Computed values

| compound | space group | functional | result | measured |
|---|---|---|---|---|
| Hf3O3N2 | #63 | DFT-HSE06 | calculated minimum direct energy gap 4.74 eV; crystal density 9.08 g/cm^3; energy relative to competing phases 24 meV/atom | - |
| Y2Zr8O19 | P-4m2 | DFT-HSE06 | calculated minimum direct energy gap 3.84 eV; calculated energy gap including spin-orbit interaction 3.67 eV | Zr0.8Y0.2O1.9 (alloy, Fm-3m): optical gap 6.0 eV (direct allowed transition fit; aerosol-assisted CVD film, Tauc plot) |
| CuAuAl2S4 | I-42m | DFT-HSE06 | calculated minimum direct energy gap 2.15 eV; crystal density 4.66 g/cm^3; energy relative to competing phases 93 meV/atom | - |
| wurtzite GaP | - | DFT-HSE06 | calculated minimum direct energy gap 2.17 eV; calculated energy gap including spin-orbit interaction 2.13 eV | GaP (P63mc): band gap 2.19 eV (nanostructure, film, 10 K, photoluminescence excitation); GaP (wurtzite, P63mc): band gap 2.13 eV (nanostructure, 4 K) |
| AuScO2 | #194 | DFT-HSE06 | calculated minimum direct energy gap 3.01 eV; calculated energy gap including spin-orbit interaction 2.75 eV | - |
| Na2H(BH4) | Cm | DFT-HSE06 | calculated minimum direct energy gap 5.69 eV | - |
| AgMgGaSe3 | #9 | DFT-HSE06 | calculated minimum direct energy gap 1.83 eV | - |
| RaLa2Sc2O7 | #136 | DFT-HSE06 | calculated minimum direct energy gap 5.29 eV; crystal density 6.63 g/cm^3; energy relative to competing phases -32 meV/atom | - |